compound; space group; system; experiment; functional; remark; result
SrCaTi2O6; I-42m; +1.5% shear strain between [100] and [001]; -; r2SCAN+D3(BJ); -; "E_strain -0.092 meV atom⁻¹; shear stress component 1.398 GPa"
S₄Se₄SnZn₇; Cmmm; -; -; DFT (PBE); -; density of electronic states g(E) within roughly 0.4 eV on either side of the Fermi level 0.096 states/eV per atom
BiCl; C2/m; -; -; r2SCAN+rVV10; -; calculated VBM–CBM gap 0.70 eV
Ge₂OSeZr₂; P4mm; -; -; DFT (PBE); -; frequency of the lowest Γ-point optical mode (negative values denote imaginary frequencies) -153.6 1/cm
Pb3Ta3C4Ge2; P3m1; -; -; DFT (PBEsol); doubtful: it includes the strain energy of another functional's geometry; formation enthalpy 0.73 eV atom⁻¹
CuPt-ordered GaAs₀.₅Sb₀.₅; R3m; same cell size and shape as Al₂AsSb; -; PBE+D3; -; frequency of the lowest Γ-point optical mode (negative values denote imaginary frequencies) 39.33 1/cm
Mo4SSe7; Cm; -; -; HSE06@PBE; doubtful: the step to a band edge, which was taken from another method's bands, may not hold here; calculated VBM–CBM gap 1.16 eV
BrFMg; P6₃/mmc; -1.2% strain applied along the [1-100] axis; -; DFT (PBEsol); -; "reciprocal of the direction-averaged inverse hole effective mass 1.557 m_0; E_strain 0.028 meV atom⁻¹; uniaxial stress σ (positive in tension) -0.024 GPa"
ordered Ge₀.₅Si₀.₅O₂; Cc; -; -; BLYP; doubtful; reciprocal of the direction-averaged inverse hole effective mass 7.491 m_0
CrMoN₂; P-3m1; -; -; RPBE; doubtful: it includes the strain energy of another functional's geometry; formation enthalpy -0.26 eV atom⁻¹
Mo₅W; C2/m; under biaxial strain of +3% in the (100) plane; -; MACE-MPA-0 (machine-learned potential); -; "E_strain 34.69 meV atom⁻¹; average in-plane stress (σxx + σyy)/2 (tensile > 0) 11.16 GPa"
ordered PdGe₀.₂₅Si₀.₇₅; Pm; -; -; DFT (PBE); -; density of electronic states g(E) within roughly 0.2 eV on either side of the Fermi level 0.292 states/eV per atom
Ga₃SSe₂; -; freestanding sheet; -; DFT-LDA; doubtful; EA 4.10 eV
Au₈Ca₃; Im-3m; at 6 gigapascals; -; DFT-LDA; -; calculated VBM–CBM gap 0.00 eV
CaCl2-type Br₂Ca; -; -; volume = 32.74 Å³/atom (diffraction); PBE+D3(BJ); -; volume per atom 32.0 A^3/atom
ordered ReS₀.₅Se₁.₅; -; freestanding sheet; -; HSE06 hybrid DFT; -; calculated VBM–CBM gap 0.00 eV
N₂WZr; Imm2; -; -; PET-OMat-S (machine-learned potential); without LO-TO splitting; highest optical phonon frequency at Γ 590 1/cm
Cs2K2NCl; Pm; on the lattice of Cs2Rb2NCl; -; DFT (PBEsol); -; "nearest-neighbor distance averaged over all atoms 2.813 Å; average first-shell bond length around the K site 2.722 Å"
Se₂Zr; -; freestanding sheet; -; DFT (PBE); -; average two-dimensional elastic modulus E2D 61.61 N/m
Ge₂HfSi₆W₃; Cm; -; -; PET-MAD-S 1.6 (machine-learned potential); -; "G_Hill 140.2 GPa; E_Hill 330.5 GPa"
HfO₇SiY₂; Cm; -; -; HSEsol; -; calculated VBM–CBM gap 6.17 eV
NiAs-type MoN; -; -; -; r2SCAN meta-GGA; doubtful; mean Fermi speed 3.728 10⁵ m/s
Hf₃N₈Si₃; R3; -; -; DFT (PBEsol); doubtful: it includes the strain energy of another functional's geometry; formation enthalpy -1.29 eV atom⁻¹
alpha-Si3N4; P31c; -1% biaxial strain in the (11-20) plane; Si3N4 (amorphous): electron mass = 0.5 m_e (film, approximate value); GFN1-xTB (tight binding); -; electron effective mass m* 0.86 m_0
AsCd₂Cl; P3m1; under biaxial strain of +1.2% in the (0001) plane; -; PET-OMAD-S+D3(BJ) (machine-learned potential); doubtful: it relaxed to a cell whose proportions differ from the given one's by over 8%; "E_strain 1.754 meV atom⁻¹; average in-plane stress (σxx + σyy)/2 (tensile > 0) 0.746 GPa"
ordered Sc₀.₅In₀.₅N; P3m1; under biaxial strain of -1.5% in the (0001) plane; -; B3LYP; -; calculated VBM–CBM gap 2.99 eV
HgMoNSb; P3m1; -; -; DFT (PBE); -; "density of electronic states g(E) within roughly 0.2 eV on either side of the Fermi level 0.505 states/eV per atom; mean Fermi speed 4.507 10⁵ m/s"
HgMgO₃Zn; P3m1; -; -; DFT (PBEsol); without LO-TO splitting; highest optical phonon frequency at Γ 575 1/cm
CoFeNiRe; Pmmm; -; -; SevenNet-0 (machine-learned potential); not the ground state; "G_Hill 74.81 GPa; E_Hill 204.1 GPa; VRH Poisson's ratio 0.364; longitudinal sound velocity vl (polycrystalline) 5.231 km s⁻¹; polycrystalline transverse sound velocity 2.418 km s⁻¹; ΘD (elastic) 357.5 K"
Janus SSeSn; -; under biaxial strain of -0.75% in the (0001) plane; -; HSE06@PBE; -; calculated minimum vertical band gap 2.076 eV
ordered Sn₀.₅Ge₀.₅C; Cm; -; -; DFT (PBEsol); -; volume per atom 13.8 A^3/atom
Au₅Cu₃; I4/mmm; -2.4% strain along the [110] axis, no transverse cell relaxation; -; WC; -; density of electronic states g(E) within roughly 0.2 eV on either side of the Fermi level 0.275 states/eV per atom